[PET-OMAD-S (machine-learned potential)] Ca3Mg4Ag2La3 in Imm2: enthalpy of formation = -0.15 eV/atom
[HSE06+D3(BJ)] HfSSe in P-3m1: enthalpy of formation = -1.71 eV/atom
[HSE] PbCdF6 in R-3 (remark: doubtful: it relaxed to a cell whose proportions differ from the given one's by over 8%): enthalpy of formation = -2.12 eV/atom
[GGA-PBEsol] ordered Hf0.5Zr1.5Ge0.5Si0.5 in C2: enthalpy of formation = -0.81 eV/atom
[GGA-PBEsol] MgBa2TeO6 in Fm-3m: enthalpy of formation = -2.43 eV/atom
[AM05] Cu2PdLa in R3m: enthalpy of formation = -0.29 eV/atom
[r²SCAN] AlGa3N3Sb in Cm: enthalpy of formation = -0.26 eV/atom
[DFT-LDA] ordered HgSi0.25Ge0.75Se in Cm (remark: doubtful: it includes the strain energy of another functional's geometry): enthalpy of formation = -0.06 eV/atom
[SevenNet-0 (machine-learned potential)] CdIn4P4Se in R3m: enthalpy of formation = -0.29 eV/atom
[PET-MAD-S 1.6 (machine-learned potential)] AlZn3Sc4 in R-3m: enthalpy of formation = -0.46 eV/atom
[GGA-PBEsol] MgCu2WO6 in R3: enthalpy of formation = -1.60 eV/atom
[AM05] RuKF6 in R-3 (remark: doubtful: it relaxed to a cell whose proportions differ from the given one's by over 8%): enthalpy of formation = -2.18 eV/atom
[r2SCAN+SOC] PbBe3S3Se in P3m1: enthalpy of formation = -0.82 eV/atom
[r2SCAN+D3(BJ)] LiTeO3F in C2/m: enthalpy of formation = -1.44 eV/atom
[GGA-PBEsol] In3B2AsSb4 in R3m: enthalpy of formation = 0.31 eV/atom
[r²SCAN] YIn2Sc3N6 in Amm2: enthalpy of formation = -1.34 eV/atom
[HSE] SrCd4O5 in I4/m (remark: doubtful: it includes the strain energy of another functional's geometry): enthalpy of formation = -1.39 eV/atom
[r²SCAN] Nd3PbN in Pm-3m: enthalpy of formation = -1.06 eV/atom
[rev-vdW-DF2] BaLa2Ru in R3m (remark: doubtful: it includes the strain energy of another functional's geometry): enthalpy of formation = -0.11 eV/atom
[HSE] Zr2AuGa in Cmmm: enthalpy of formation = -0.55 eV/atom
[DFT-LDA] ordered Sc0.5Al0.25Ga0.25N in C2/m (remark: doubtful: it includes the strain energy of another functional's geometry): enthalpy of formation = -1.59 eV/atom
[GGA-PBEsol] ordered Mg0.25Zn0.75O in Pm: enthalpy of formation = -1.77 eV/atom
[PET-OMAD-S (machine-learned potential)] Nb2Ta5 in R-3m: enthalpy of formation = 0.00 eV/atom
[HSE] Ir2TaMg in Pmmm: enthalpy of formation = -0.70 eV/atom
[MACE-MPA-0 (machine-learned potential)] CuCdPt2 in P4/mmm: enthalpy of formation = -0.24 eV/atom
[r²SCAN] Ag2CuSbTe4 in Cmmm: enthalpy of formation = -0.03 eV/atom
[DFT-LDA] ZrTi2Ru3 in P4/mmm (remark: doubtful: it includes the strain energy of another functional's geometry): enthalpy of formation = -0.66 eV/atom
[mBEEF] InFeMn2 in F-43m (remark: not the ground state): enthalpy of formation = 0.19 eV/atom
[PET-OMat-S (machine-learned potential)] HgZr2Mg2 in I4/mmm: enthalpy of formation = -0.05 eV/atom
[r2SCAN+D3(BJ)] Bi2ScAsSe4Te2 in Cm: enthalpy of formation = -0.60 eV/atom
[HSE06+D3(BJ)] Pt2HfS6 in C2/m: enthalpy of formation = -0.93 eV/atom
[GGA-PBEsol] hexagonal GaP: enthalpy of formation = -0.40 eV/atom [expt.: GaP (F-43m): formation enthalpy -103 kJ/mol (from red phosphorus, at 298 K, by solution calorimetry in liquid tin)]